DFT results

Q: What does PBE+D3 give for orpiment (As2S3)?
A: The a-axis length is 4.050 Å, the b-axis lattice constant is 9.390 Å, the c lattice constant is 12.218 Å and the β angle is 108.90 °.
As measured, it has a = 4.22, b = 9.57, c = 11.46 Å (monoclinic layered orpiment, powder XRD, on the paper's own axes).

Task: estimate the LDA result for rock-salt CaTe [Fm-3m].
Answer: mean atomic volume 30.0 Å³ per atom
Experimentally, CaTe (Fm-3m) has a volume of 31.93 Å³/atom (diffraction).